Q: What does GW (G₀W₀@r²SCAN) give for Cd2Mg2S3Se (Pmm2)?
A: The computed energy gap is 3.19 eV.

Experimentally, unstrained Si (open-framework Si24, Cmcm) has a band gap of 1.3 eV (quasidirect).
Q: What does rSCAN give for open-framework Si (Si24) (uniaxial [010] strain of +1.6%, laterally clamped)?
A: The computed energy gap is 0.69 eV.

Task: estimate the N12 result for Al4P2AsSb (Amm2, orthorhombic).
Answer: computed energy gap 0.44 eV

Task: estimate the DFT-r2SCAN result for SrCa5P3At3 (Cm) (at 1.5 GPa).
Answer: computed energy gap 1.98 eV

Q: What does SCAN give for LiSr2PO (P4/mmm, tetragonal)?
A: The computed energy gap is 0.33 eV.

Task: estimate the DFT-HSE06 result for ordered Ge0.25Si0.75 (C2/m, monoclinic) (lattice parameters set to SnSi3 values).
Answer: computed energy gap 1.22 eV

As measured, K2ZnSe2 (Ibam) has a band gap of 3.4 eV (powder, diffuse reflectance).
Q: What does DFT-HSE06 give for K2ZnSe2 (Immm)?
A: The computed energy gap is 1.36 eV.

Q: What does DFT-HSE06 give for K2AgSbO4 (I-4, tetragonal) ((001) plane strained biaxially by +2%, remaining dimensions unchanged)?
A: The computed energy gap is 2.57 eV.

Task: estimate the DFT-HSE06 result for YCo4Ga (F-43m, cubic).
Answer: computed energy gap 0.00 eV

Measurements on CdIn2Se4 (α, P-42m) find a band gap of 1.55 eV (indirect, photoconductivity).
Task: estimate the DFT-HSE06 result for CdIn2Se4 (I422, tetragonal).
Answer: computed energy gap 0.00 eV

Q: What does r²SCAN+rVV10 give for SnHfSi2O8 (P2/m, monoclinic) (lattice parameters set to SnGeSi2O8 values)?
A: The computed energy gap is 2.84 eV.

Task: estimate the WC result for Ga4NAs2Sb (I-4).
Answer: computed energy gap 0.00 eV